Computed values

Q: What does r²SCAN+rVV10 give for MoO3 (Cc)?
A: The volume is 16.9 Å³/atom.
As measured, MoO3 (Pnma) has a volume of 12.69 Å³/atom (diffraction).

Task: estimate the PBE, from the optical spectrum result for Cu2BeZn (P4/mmm) (wavelength: 800, thickness: 10).
Answer: plasma energy of the free electrons 8.43 eV

Q: What does r²SCAN+rVV10 give for Ti4Ag7Ga5 (P4/mmm)?
A: The energy above competing phases is 30 meV/atom and the states at Fermi level is 0.44 per eV per atom.

Q: What does r²SCAN with the coupling to phonons give for MoB4 (R-3m, no. 166)?
A: The Sommerfeld coefficient γ in r2SCAN is 2.49 mJ/(mol K²).

Task: estimate the optB86b-vdW result for BiClF2 (R3m).
Answer: density 6.37 g/cm³

Task: estimate the r²SCAN result for Ca2Sn (Pnma, no. 62).
Answer: density 3.45 g/cm³, energy above competing phases -64 meV/atom and cohesive energy 3.24 eV/atom
As measured, it has a density of 3.47 g/cm³ (single crystal, 273 K).

Task: estimate the r²SCAN result for FePdBe2 (I4/mmm, no. 139).
Answer: energy of formation -0.23 eV/atom

Q: What does HSE give for Hg3O2(NO3)2 (R-3m, no. 166)?
A: The calculated band gap is 2.65 eV.